Computed values

| Crystal | Space group | Case | Functional | Remark | Result | observed |
|---|---|---|---|---|---|---|
| WMo2 | Fmmm | (001) surface plane, 19.9-Å-thick slab | DFT (r2SCAN) | doubtful: it includes the strain energy of another functional's geometry | surface energy γ 3.06 J m-2 | - |
| gray antimony (Sb) | - | substitutional Pb impurity (Pb_Sb), 12.5% Pb doping, -1% biaxial strain in the (0001) plane | SCAN | - | N(E) within ~0.4 eV of EF 0.335 states/eV per atom | - |
| BaN2 | C2/c | - | DFT (r2SCAN) | - | lattice constant a 7.166 Å; b-axis length 4.411 Å; unit-cell parameter c 7.254 Å | a = 7.171, b = 4.395, c = 7.236 Å (powder X-ray diffraction, on the paper's own axes) |
| L10 NiFe | - | (110) surface plane, 7.0-Å-thick slab | DFT-PBEsol | - | electron work function 4.71 eV | - |
| LaNi2Ge2 | I4/mmm | (100) surface plane, 4.2-Å-thick slab | DFT (r2SCAN) | doubtful: it includes the strain energy of another functional's geometry | surface energy γ 1.32 J m-2 | - |
| ZnS | Imm2 | P substituting for S (P_S), 12.5% P doping, +0.75% biaxial strain in the (110) plane | DFT-PBEsol | - | lattice constant a 3.767 Å; b-axis length 3.818 Å; unit-cell parameter c 5.399 Å; mean dopant–neighbour distance over the 4 closest atoms 2.302 Å; atomic volume change ΔΩ/Ω0 -0.040 % | - |
| ScAlO3 | R3c | - | DFT-PBEsol | - | lowest zone-centre optic mode frequency (negative when imaginary) 236.8 cm⁻¹; mean electronic dielectric constant ε∞ 4.242; orientationally averaged refractive index in the long-wavelength limit 2.060; optical anisotropy Δn (ne − no) -0.063 | - |
| rock-salt PbSe | Fm-3m | - | DFT-PBE | - | mean atomic volume 30.4 Å3/atom | volume 28.71 Å³/atom (diffraction) |
| AlBN2 | R3m | (11-20) surface plane, 4.3-Å-thick slab | PET-MAD-S 1.6+D3(BJ) (machine-learned potential) | - | surface energy γ 1.93 J m-2 | - |
| AlGa3P2Br2 | - | sheet | HSEsol | doubtful: it includes the strain energy of another functional's geometry | mixing enthalpy ΔH_mix with respect to Al2PBr and Ga2PBr in the same 2D structure 9.083 meV atom⁻¹ | - |
| 2H-TaS2 | P63/mmc | sheet, 1 layer | WC | - | electron work function 6.02 eV | TaS2 (P63/mmc): work function 5.6 eV |
| beta-brass (CuZn) | Pm-3m | - | revPBE | - | N(E) within ~0.4 eV of EF 0.245 states/eV per atom | - |
| TaNb5N6 | R32 | - | SCAN | - | N(E) within ~0.4 eV of EF 0.092 states/eV per atom | - |
| NiCu3 | Pmmm | - | PET-OMat-S (machine-learned potential) | - | mean atomic volume 11.5 Å3/atom | - |
| siderite (FeCO3) | R-3c | - | SCAN | - | N(E) within ~0.4 eV of EF 0.514 states/eV per atom; degree of spin polarisation around EF -100 %; maximum atom-resolved spin moment 3.677 μ_B | ordered moment 5 μB (calcite type, for Fe, neutron diffraction) |
| CrOCl | Pmmn | neutral O vacancy, 24-atom cell | r2SCAN+rVV10 | - | total spin moment per cell 24 μ_B; maximum atom-resolved spin moment 2.952 μ_B | - |
| Hg3AsSe3SI | P63mc | neutral Hg interstitial, 36-atom cell | DFT-PBE | - | largest displacement magnitude among host-lattice atoms 0.622 Å | - |
| Ti2CO | R-3m | neutral C self-interstitial (C_i), 28 atoms/cell | DFT-PBEsol | - | N(E) within ~0.4 eV of EF 0.383 states/eV per atom | - |
| NaBiSe2 | R3m | - | DFT-PBE | doubtful: it includes the strain energy of another functional's geometry | enthalpy of formation -0.58 eV per atom | - |
| PtPb4 | Ccce | (001) surface plane, 6.7-Å-thick slab | DFT-PBEsol | doubtful | N(E) within ~0.2 eV of EF 0.643 states/eV per atom | - |
| Mg3Lu | Pm-3m | (111) surface plane, 10.4-Å-thick slab | DFT (LDA) | - | N(E) within ~0.2 eV of EF 0.810 states/eV per atom | - |
| YBr3 | C2/m | sheet, number of layers: 2 | HSE06@PBE | - | computed band-gap energy 5.24 eV | - |
| TiCoSi | Pnma | - | PET-MAD-S 1.6 (machine-learned potential) | - | mean atomic volume 12.8 Å3/atom | - |
| RuCoAl2 | Fm-3m | (110) surface plane, 4.1-Å-thick slab | DFT-PBEsol | - | computed band-gap energy 0.00 eV | - |